{"formula": "α-B2O3", "xc": "DD-r2SCANH", "DD-r²SCANH direct–fundamental gap difference Eg,dir − Eg [eV]": 0.27}
{"formula": "Tm2Zn17", "sg": "R-3m, rhombohedral", "xc": "r2SCAN, Reuss's bound at 300 K", "BR (300 K, r2SCAN) [GPa]": 90.2}
{"formula": "BeGeP2", "sg": "I-42d", "xc": "at 0 K, r2SCAN", "largest linear electro-optic coefficient at constant strain [pm/V]": 1.19, "maximum clamped electro-optic figure of merit n³r [pm/V]": 35.4, "maximum clamped electro-optic figure of merit n³r/ε (ε along the field) [pm/V]": 3.29}
{"formula": "Ca2Si", "sg": "Fm-3m", "xc": "DFT (r2SCAN)", "effective mass of electrons [mₑ]": 0.49}
{"formula": "GaNbO4", "sg": "C2/m, monoclinic", "xc": "r2SCAN+rVV10", "net spin moment [μB/atom]": 0.00}
{"formula": "Cs4Zr3Se14", "sg": "C2/c", "xc": "hybrid DFT (HSE06)", "calculated band gap Eg [eV]": 2.31}
{"formula": "Cd2AlCl5", "sg": "P1", "xc": "r2SCAN+rVV10", "net spin moment [μB/atom]": 0.00}
{"formula": "TlLu(SO4)2", "sg": "P-3", "xc": "r2SCAN+rVV10", "low-frequency dielectric constant": 10.3}
{"formula": "Rb4BaW3O12", "sg": "P63, hexagonal", "xc": "DFT (r2SCAN)", "average volume per atom [Å³ per atom]": 21.9}
{"formula": "ThRh3B", "sg": "Pm-3m", "xc": "DFT (r2SCAN)", "calculated density [g cm⁻³]": 11.92, "E_compound − E_competing phases [meV per atom]": -30, "E_coh [eV/atom]": 6.62, "density of states at the Fermi level [per eV per atom]": 0.08}
{"formula": "purple gold (AuAl2)", "xc": "PBEsol, quasi-harmonic to first order", "mean linear thermal expansivity at 300 K calculated with the PBEsol functional [×10⁻⁶ K⁻¹]": 10.5, "PBEsol mean coefficient of linear thermal expansion (CLTE) between 300 and 1000 K [×10⁻⁶ K⁻¹]": 11.3, "GGA-PBEsol mean Grüneisen coefficient at 300 K": 1.68, "thermal pressure coefficient αK_T at 300 K (PBEsol) [MPa/K]": 3.55}
{"formula": "Tl2BaSnTe4", "sg": "I-42m, tetragonal", "xc": "r2SCAN+rVV10", "average volume per atom [Å³ per atom]": 35.1}
{"formula": "Zn3Te2I2", "sg": "P-4m2", "xc": "r2SCAN+rVV10", "effective hole mass mh* along the direction of largest mass [mₑ]": 1.74, "vertical energy spacing from the valence band edge to the next band below [eV]": 0.00, "smallest vertical gap to the next band up among states near the conduction band edge [eV]": 0.77, "minimum VB1–VB2 splitting over states near the VBM [eV]": 0.00, "mean in-plane effective mass of electrons me* [mₑ]": 0.19}
{"formula": "TiTaB4", "sg": "P6/mmm, hexagonal", "xc": "DFT (r2SCAN)", "net spin moment [μB/atom]": 0.00}
{"formula": "enargite-type Cu3PS4", "xc": "hybrid DFT (HSE06)", "average volume per atom [Å³ per atom]": 17.6, "lab value": "volume = 17.52 Å³/atom (diffraction)"}
{"formula": "ScRe2", "sg": "P63/mmc, hexagonal", "xc": "DFT (r2SCAN)", "calculated density [g cm⁻³]": 13.48, "E_compound − E_competing phases [meV per atom]": -175, "E_coh [eV/atom]": 6.75, "density of states at the Fermi level [per eV per atom]": 0.66}
{"formula": "RbSbSe2", "sg": "C2/c", "xc": "r2SCAN+rVV10", "average volume per atom [Å³ per atom]": 35.4}
{"formula": "BiSb(AsO4)2", "sg": "Pm, monoclinic", "xc": "DFT (r2SCAN)", "maximum phonon frequency ω_max at the Gamma point (no NAC) [cm^-1]": 920, "position of the strongest Raman peak between 700 and 1400 cm⁻¹ [cm^-1]": 810, "dS/dΩ of the strongest Raman line within 700–1400 cm⁻¹ [10⁻⁹ per cm and steradian]": 84.8, "Raman efficiency summed over all non-longitudinal modes between 700 and 1400 cm⁻¹ [10⁻⁹ per cm and steradian]": 350.4, "Raman area ratio A_peak/A_total (strongest peak within 700–1400 cm⁻¹ over full spectrum) [%]": 6}
{"formula": "BaMg2CoH8", "sg": "P-3m1, trigonal", "xc": "r2SCAN+rVV10", "E_form [eV/atom]": -0.42}
{"formula": "ScNiP", "sg": "F-43m", "xc": "DFT (r2SCAN)", "calculated density [g cm⁻³]": 4.96, "E_compound − E_competing phases [meV per atom]": 137, "E_coh [eV/atom]": 5.17}
{"formula": "Li2NiP2", "sg": "P21/c, monoclinic", "xc": "DFT (r2SCAN)", "calculated density [g cm⁻³]": 3.30, "E_compound − E_competing phases [meV per atom]": -21, "E_coh [eV/atom]": 3.61, "density of states at the Fermi level [per eV per atom]": 0.05}
{"formula": "(PCl4)(TeCl5)", "sg": "P4/n, tetragonal", "xc": "r2SCAN+D4", "average volume per atom [Å³ per atom]": 29.1, "lab value": "(PCl4)(TeCl5) (Ima2): volume = 28.65 Å³/atom (diffraction)"}
{"formula": "Mg2CrB6", "sg": "P6/mmm, hexagonal", "xc": "DFT (r2SCAN)", "calculated band gap Eg [eV]": 0.00}
{"formula": "CaMgNiAl3", "sg": "Cmcm", "xc": "DFT (r2SCAN)", "net spin moment [μB/atom]": 0.00}
{"formula": "Tl4Br3Cl", "sg": "P4/mmm, tetragonal", "xc": "r2SCAN+rVV10", "net spin moment [μB/atom]": 0.00}
{"formula": "NiCu6H2", "sg": "R-3m, rhombohedral", "xc": "DFT (r2SCAN)", "average volume per atom [Å³ per atom]": 9.4}
{"formula": "WBeB", "sg": "P-6m2", "xc": "DFT (r2SCAN)", "width of the spectral range with hyperbolic behavior [eV]": 0.00, "chroma": 10, "CIE L*": 80, "a*": -3, "CIELAB b*": 9, "plasma energy (minimum over polarisation directions) [eV]": 6.41}
{"formula": "Y4BCF", "sg": "R-3m, rhombohedral", "xc": "DFT (PBEsol)", "remark": "the magnetic order is undecided", "maximum magnetic moment on an individual atom [Bohr magnetons]": 0.23, "magnetic polarization J [T]": 0.00, "absolute spin polarisation at the Fermi level [%]": 0.0, "energy change from FM to the most stable non-FM ordering [meV per magnetic atom]": -4}
{"formula": "La3BN3F3", "sg": "P63/m, hexagonal", "xc": "DFT (r2SCAN)", "calculated minimum direct band gap [eV]": 1.77}
{"formula": "NbFeSb", "sg": "F-43m, cubic", "xc": "DFT (r2SCAN)", "E_form [eV/atom]": -0.26}
{"formula": "SrBiI", "sg": "I4/mmm, tetragonal", "xc": "r2SCAN, for the best-conducting or the mean polarisation", "lowest plasmon energy for the most conductive or the average polarisation [eV]": 2.49}
{"formula": "Ti2Mo3Si3", "sg": "P1, triclinic", "xc": "r2SCAN+rVV10", "net spin moment [μB/atom]": 0.00}